formula  symmetry  case  functional  remark  result  measured
Ca2LaGaN  P4/mmm, No. 123  -  MS0  -  density of states within about 0.2 eV of the Fermi level 0.929 states/eV per atom  -
MgZn6O7  R3m, No. 160  -  GGA-PBEsol  -  mean electron mass 0.16 electron masses  -
TiNiIn  P6_3/mmc, No. 194  -  r²SCAN  -  energy of formation -0.28 eV per atom  -
CdIn2SiO6  R-3, No. 148  -  sX-LDA  -  calculated smallest direct gap 2.910 eV  -
Y2BiSbS6  Pm, No. 6  -  GGA-PBEsol  -  lowest optical phonon at the zone centre (negative if imaginary) 55.70 cm⁻¹  -
HgAl2PbCl4  C2/m, No. 12  -  r2SCAN+SOC  doubtful: it includes the strain energy of another functional's geometry  energy of formation -0.92 eV per atom  -
MgAl2GeN4  I-42m, No. 121  -  LDA  doubtful  hole mass (harmonic mean over directions) 0.730 m_e  -
CdHg2ZnTe4  P-4m2, No. 115  (110) in-plane biaxial strain of +2%  GAM  -  volume 37.8 Å³ per atom  -
Fe3Ga  Immm, No. 71  +1% strain applied along the [010] axis  PET-OMat-S (machine-learned potential)  -  volume 12.2 Å³ per atom  unstrained Fe3Ga (Pm-3m): volume 12.45 Å³/atom (diffraction)
Mg3Zn4S5Se2  R3m, No. 160  -  r²SCAN  -  mean electron mass 0.21 electron masses  -
CdZn3O4  R3m  -  PET-MAD-S 1.6 (machine-learned potential)  -  bulk modulus 133 GPa  -
Sc4LaBi3O12  P1, No. 1  -  r²SCAN  -  static permittivity 36.2  -
ordered Mg0.25Cd0.75Te  R3m, No. 160  -  GGA-PBEsol  -  energy of formation -0.49 eV per atom  -
CaPb2SnTe4  P2/m  -  optPBE-vdW  -  lowest optical phonon at the zone centre (negative if imaginary) 16.77 cm⁻¹  -
BaAl2Te2Se2  Pnc2, No. 30  -  GGA-PBEsol  -  mean electron mass 0.37 electron masses  -
Cs2LiAlCl6  Fm-3m, No. 225  under 1 GPa  r²SCAN  -  calculated band gap 4.75 eV  -
InGaSSe  R3m, No. 160  -  HSE06+D3(BJ)  -  calculated smallest direct gap 1.446 eV; hole mass (harmonic mean over directions) 0.313 m_e  -
AgHg2InTe4  I-42m, No. 121  -  GGA-PBEsol  -  elastic constant C44 20.46 GPa; highest zone-centre vibration of the computed cell 160.8 cm⁻¹; Poisson's ratio (Hill average) 0.352; longitudinal speed of sound in a polycrystal 2.987 km/s; transverse speed of sound in a polycrystal 1.429 km/s; elastic Debye temperature 148.0 K  -
anatase hafnia  -  -2% strain applied along the [001] axis  r²SCAN  -  volume 13.7 Å³ per atom  unstrained HfO2 (P21/c): volume 11.53 Å³/atom (diffraction)
Ba3SnS4  Pmm2, No. 25  under 6 GPa  r²SCAN  without LO-TO splitting  top optical phonon 285 cm⁻¹  -
CsAuClF2  C2/m  -  GGA-PBEsol  -  shear modulus (Hill average) 3.36 GPa; Young's modulus (Hill average) 9.08 GPa; Poisson's ratio (Hill average) 0.351; longitudinal speed of sound in a polycrystal 1.718 km/s; transverse speed of sound in a polycrystal 0.824 km/s; elastic Debye temperature 91.91 K  -
K2TeS2  Cmc2_1, No. 36  at the lattice parameters of Rb2TeS2  r²SCAN  without LO-TO splitting  top optical phonon 338 cm⁻¹  -
Cu  Fm-3m  +1% uniaxial strain along [001]  r²SCAN  -  resistivity from phonons at 300 K (in the basal plane) 1.691 μΩ cm; resistivity from phonons at 300 K (along c) 1.683 μΩ cm; electron-phonon coupling constant λ 0.126; electrons' mean free path at 300 K 40.46 nm  unstrained Cu (Fm-3m): resistivity 1.67 μΩ cm (pure copper), electron–phonon coupling constant 0.13 (average over Fermi surface); unstrained Cu (fcc, Fm-3m): resistivity 1.7 μΩ cm (bulk)
AgCu2AlS4  I-42m, No. 121  -  PET-OMat-S (machine-learned potential)  -  lowest optical phonon at the zone centre (negative if imaginary) 62.94 cm⁻¹  -